compound, symmetry, system, expt., theory, remark, result
tetragonal Mo₂NbRuO₁₀, No. 99, -, -, PET-OMat-S (machine-learned potential), -, elastic stiffness c44 43.59 GPa; Hill-averaged Poisson ratio 0.296; longitudinal wave speed cL in a polycrystal 6.216 km s⁻¹; transverse wave speed cT in a polycrystalline solid 3.348 km s⁻¹; Debye characteristic temperature from elastic data 462.1 K
monoclinic indium monoselenide, No. 12, -, "InSe (γ, R3m): band gap 1.26 eV (single crystal, 300 K, direct)", LDA, -, computed energy gap 0.42 eV
trigonal SnHfS₄, No. 156, [11̄00]–[112̄0] shear strain: +1.5%, -, rev-vdW-DF2, doubtful, CBM effective mass 0.56 m_0
Rb3K3NiO4, P63mc, -, -, PBE+U, -, magnetization M 0.18 μ_B/atom
MnTe, I-4m2, -, "MnTe (F-43m): Young's modulus 34 GPa (film, nanoindentation on the); MnTe (P63/mmc): Debye temperature 166 K (calorimetric, from heat capacity at 80 to 100 K); MnTe (hexagonal, P63/mmc): longitudinal speed of sound 3.32 km/s (306 K, in 40 kOe magnetic field), transverse speed of sound 1.83 km/s (81 K, in 40 kOe magnetic field)", CHGNet 0.3.0 (machine-learned potential), doubtful, VRH shear modulus G 6.83 GPa; Young's modulus (Voigt–Reuss–Hill average) 19.12 GPa; Hill-averaged Poisson ratio 0.400; longitudinal wave speed cL in a polycrystal 2.965 km s⁻¹; transverse wave speed cT in a polycrystalline solid 1.213 km s⁻¹; Debye characteristic temperature from elastic data 127.9 K
hexagonal BVC₂, No. 186, -, -, RPBE, without LO-TO splitting, highest optical phonon frequency at Γ 795 cm-1
monoclinic W₂V₄RuTiO₂₀, No. 6, under uniaxial strain of -1.2% in the [001] direction, -, r2SCAN, -, computed energy gap 0.21 eV
tetragonal OsMnWZr, No. 119, -, -, PBE, -, DOS within ~0.4 eV of EF 0.831 states/eV per atom; highest spin moment of any atom 1.174 μB
orthorhombic W₂TaO₈, No. 38, "uniaxial ε_[010] = +1.6%, ε⊥ = 0", -, PBEsol, -, mean nearest-neighbour distance 1.915 angstrom; shortest center-to-vertex distance in the O coordination polyhedron 1.886 angstrom; maximum first-shell bond length around oxygen 2.125 angstrom
hexagonal hafnium diboride, -, under uniaxial strain of +1.5% in the [0001] direction, unstrained HfB2 (P6/mmm): volume 9.90 Å³/atom (diffraction), r2SCAN, -, volume per atom 10.0 Å3/atom
monoclinic NiMnO₂, No. 12, keeping the FeNiO₂ lattice, -, PBEsol, -, magnetization M 0.00 μ_B/atom
hexagonal SnCs₄PI₃, No. 187, under uniaxial strain of +1% in the [0001] direction, -, PBE, -, applied uniaxial stress (σ > 0 for tension) 0.455 GPa
zinc-blende gallium bismuthide, -, -3% equibiaxial strain in (110), -, RPBE, -, lowest optical phonon frequency at Γ (imaginary shown as negative) 172.8 cm-1
trigonal zirconium ditelluride (ZrTe₂), No. 164, 2 GPa, -, PBE+D3(BJ), -, lowest optical phonon frequency at Γ (imaginary shown as negative) 104.3 cm-1
rhombohedral Ta₄B₃, No. 160, -, -, PBE, -, volume per atom 13.4 Å3/atom
trigonal TaSiC₂, No. 156, -1% equibiaxial strain in (0001), -, PBE, -, "DOS within ~0.4 eV of EF 0.350 states/eV per atom; total energy per atom referenced to zero strain 3.375 meV per atom; average in-plane normal stress (+ tensile, − compressive) -4.256 GPa"
orthorhombic Ni₃Pt, No. 47, -, -, PBE, -, ρ_calc 12.60 g cm⁻³; mean nearest-neighbour distance 2.508 angstrom; lattice parameter along the a axis 2.641 angstrom; lattice constant b 3.574 angstrom; c-axis length 5.182 angstrom; average nearest-neighbor distance at the 12-coordinate Pt site 2.611 angstrom
cubic potassium hexabromostannate, -, 2 GPa, -, PBE, -, CBM effective mass 0.24 m_0
L12 Fe₃Al, -, -, "Fe3Al (Fm-3m): band gap 0 eV (metallic, no gap)", WC, -, computed energy gap 0.00 eV
tetragonal Nb₂AlNaO₆, No. 123, 10 GPa, -, PBE, -, DOS within ~0.2 eV of EF 0.187 states/eV per atom
NbN, Fm-3m, -, "Debye temperature 363 K (calorimetric, heat capacity)", PET-OMat-S (machine-learned potential), -, Debye characteristic temperature from elastic data 443.4 K
monoclinic NbTaC₂, No. 8, -, -, MACE-MPA-0 (machine-learned potential), -, lowest optical phonon frequency at Γ (imaginary shown as negative) 102.3 cm-1
TiV3O8, Cmmm, -, -, PET-OMat-S (machine-learned potential), -, volume per atom 10.4 Å3/atom
cubic ReSTe, No. 216, -0.75% equibiaxial strain in (001), -, PBE, -, ρ_calc 8.785 g cm⁻³; mean nearest-neighbour distance 2.504 angstrom; shortest center-to-vertex distance in the Te coordination polyhedron 2.819 angstrom; maximum first-shell bond length around tellurium 2.831 angstrom; out-of-plane strain normal to (001) 0.585 %